Simulation summary

Ta2V2C3N [Fmm2, No. 42] was studied in r²SCAN, where its calculated electronic band gap equals 0.00 eV. Within GW (G0W0 from PBE), Si2GeO6 [C2, No. 5] is found to have a calculated electronic band gap of 7.83 eV. The (010) facet of Y2ScInN4 [C2/m, No. 12] (8.4 Å thick) was studied in HSE03, where its calculated electronic band gap equals 1.09 eV. When bulk Fe (Im-3m) is measured, the band gap is 0 eV (a metal, no gap). The (110) facet of bcc Fe [Im-3m, No. 229] (9.8 Å thick) was studied in PBE, where its calculated electronic band gap equals 0.00 eV.